Simulation summary

Task: estimate the WC result for Fe2PBr [R-3m] (9 GPa).
Answer: net magnetic moment 0.48 μB per atom

Q: What does PBE give for Fe3GeS4O [P-6m2]?
A: The net magnetic moment is 1.24 μB per atom.

Q: What does r2SCAN give for Ti2NbVO8 [Cmm2] (at 6 GPa)?
A: The net magnetic moment is 0.17 μB per atom.

Q: What does PBE give for CoPd [R-3m]?
A: The net magnetic moment is 1.06 μB per atom.
Experimentally, CoPd (alloy, Fm-3m) has a saturation moment per atom of 1.165 μB (magnetic induction).

Q: What does r2SCAN give for ordered Ba0.5Sr0.5RuO3 [Imm2]?
A: The net magnetic moment is 0.40 μB per atom.

Task: estimate the r2SCAN result for PtPdNi2 [C2/m] (uniaxially strained by +2% along [100]).
Answer: net magnetic moment 0.57 μB per atom

Q: What does revPBE give for HfCrC [P3m1] (on the lattice of HfMoC)?
A: The net magnetic moment is 0.48 μB per atom.

Task: estimate the SCAN result for NaCl-type thulium nitride.
Answer: net magnetic moment 1.00 μB per atom

Task: estimate the r2SCAN result for VHfTaSe6 [P3m1] (+3% (0001) biaxial strain).
Answer: net magnetic moment 0.13 μB per atom

Task: estimate the PBEsol result for MnPt2CoB2 [Cm] (biaxially strained by +3.6% in the (001) plane, cell otherwise fixed).
Answer: net magnetic moment 0.72 μB per atom

Task: estimate the r2SCAN result for CuCr2F7 [C2/c].
Answer: net magnetic moment 0.00 μB per atom

Task: estimate the PBEsol result for iron digermanide (FeGe2) [Fmmm] (5 GPa).
Answer: net magnetic moment 0.00 μB per atom

Task: estimate the RPBE result for rock-salt cobalt(II) oxide [Fm-3m] (remark: not the ground state).
Answer: net magnetic moment 1.48 μB per atom

Task: estimate the LDA result for AuNiO2 [P63/mmc] (uniaxially strained by -3% along [1-100]).
Answer: net magnetic moment 0.11 μB per atom

Task: estimate the PBE result for PrOI [P4/nmm].
Answer: net magnetic moment 0.67 μB per atom

Task: estimate the r2SCAN result for ordered ScVGe0.5Si0.5 [P4mm] (uniaxially strained by +2% along [100]).
Answer: net magnetic moment 0.19 μB per atom

Q: What does SCAN give for MnPtSe2 [P-3m1]?
A: The net magnetic moment is 0.00 μB per atom.

Task: estimate the r2SCAN result for RuFeAl2 [P4/mmm] (remark: doubtful).
Answer: net magnetic moment 0.48 μB per atom

Q: What does PBEsol give for an ultrathin sheet of vanadium diselenide (VSe2) (remark: doubtful)?
A: The net magnetic moment is 0.07 μB per atom.

Q: What does PBE+U give for Ag3FeP2O8 [C2/m]?
A: The net magnetic moment is 0.00 μB per atom.

Task: estimate the PBE result for Co2SiO4 [Fd-3m] (+3% biaxial strain in the (001) plane, other dimensions held).
Answer: net magnetic moment 0.86 μB per atom

Q: What does PBE give for Ru8RhNi7As8 [Fm-3m]?
A: The net magnetic moment is 0.11 μB per atom.

Task: estimate the r2SCAN result for Li3MnNi2O6 [C2/m].
Answer: net magnetic moment 0.50 μB per atom

Task: estimate the PBE result for L10 iron palladium [P4/mmm] (AFM, alternating (110) planes).
Answer: net magnetic moment 0.00 μB per atom
As measured, FePd (alloy, Fm-3m) has a saturation moment per atom of 1.685 μB (magnetic induction).

Task: estimate the LDA result for MgZn2-type ScFe2.
Answer: net magnetic moment 0.89 μB per atom
When ScFe2 (P63/mmc) is measured, the net moment is 0.773 μB/atom (at 4 K, from magnetisation isotherms, on a powder).

Task: estimate the PBEsol result for W4CoNi [R-3m].
Answer: net magnetic moment 0.16 μB per atom

Task: estimate the PBEsol result for VHfAs2Cl2 [P2/m] (0.5 GPa).
Answer: net magnetic moment 0.15 μB per atom

Q: What does PBEsol give for MnRuGa2 [P4/mmm]?
A: The net magnetic moment is 0.64 μB per atom.

Q: What does r2SCAN give for CdCoMnO4 [Pmmn]?
A: The net magnetic moment is 0.86 μB per atom.

Task: estimate the MS2 result for an ultrathin sheet of MnBiSbTe4.
Answer: net magnetic moment 0.71 μB per atom

Task: estimate the PBE+U result for RbGe3VO9 [P-6c2].
Answer: net magnetic moment 0.00 μB per atom

Q: What does PBE+U give for iron antimonate (FeSbO4) [F222] (biaxially strained by +2.4% in the (100) plane, cell otherwise fixed)?
A: The net magnetic moment is 0.00 μB per atom.